Calculations on CdHgSSe (R3m) (-1% biaxial strain in the (0001) plane) with revPBE yield a mean atomic volume of 28.1 Å3/atom.
Calculations on hexagonal ordered Ta₀.₅Nb₀.₅Co₂ (P6̄m2, No. 187) ((0001) in-plane biaxial strain of -1.6%) with GGA-PBE yield a mean atomic volume of 12.4 Å3/atom.
Calculations on cubic BaZrO3 (Pm-3m) (-1% biaxial strain in the (110) plane) with MACE-MPA-0+D3(BJ) (machine-learned potential) yield a mean atomic volume of 15.0 Å3/atom. In the lab, unstrained BaZrO3 (Pm-3m) shows a volume of 14.73 Å³/atom (diffraction).
Calculations on monoclinic MoW₂S₅Se (Cm, No. 8) (+2% [010] uniaxial strain) with PBE+D3(BJ) yield a mean atomic volume of 18.0 Å3/atom.
Calculations on tetragonal NbSr₂LaO₆ (P4/mmm, No. 123) with GGA-PBE yield a mean atomic volume of 16.4 Å3/atom.
With optB86b-vdW, we obtain for PdPb2 (I4/mcm) (+0.5% biaxial strain in the (001) plane) a mean atomic volume of 23.6 Å3/atom. Measurements on unstrained PdPb2 (I4/mcm) find a volume of 22.95 Å³/atom (diffraction).
With SevenNet-0 (machine-learned potential), we obtain for trigonal AlLaO₃ (P3m1, No. 156) a mean atomic volume of 14.1 Å3/atom. Measurements on AlLaO3 (Pm-3m) find a volume of 11.11 Å³/atom (diffraction).
With LDA, we obtain for hexagonal Al₂NbTi₃C₂ (P6̄m2, No. 187) a mean atomic volume of 13.5 Å3/atom.
Calculations on hexagonal Mo₃TaS₈ (P6̄m2, No. 187) ((0001) in-plane biaxial strain of -1.5%) with PBE+D3(BJ) yield a mean atomic volume of 17.2 Å3/atom.
Calculations on SnGe (P63mc) with GGA-PBE yield a mean atomic volume of 29.9 Å3/atom.
With PET-MAD-S 1.6 (machine-learned potential), we obtain for rhombohedral HfPbLa₂O₆ (R3̄, No. 148) ((0001) in-plane biaxial strain of +1.5%) a mean atomic volume of 16.4 Å3/atom.
Calculations on trigonal Nb₄CS₃ (P3m1, No. 156) with r²SCAN yield a mean atomic volume of 14.8 Å3/atom.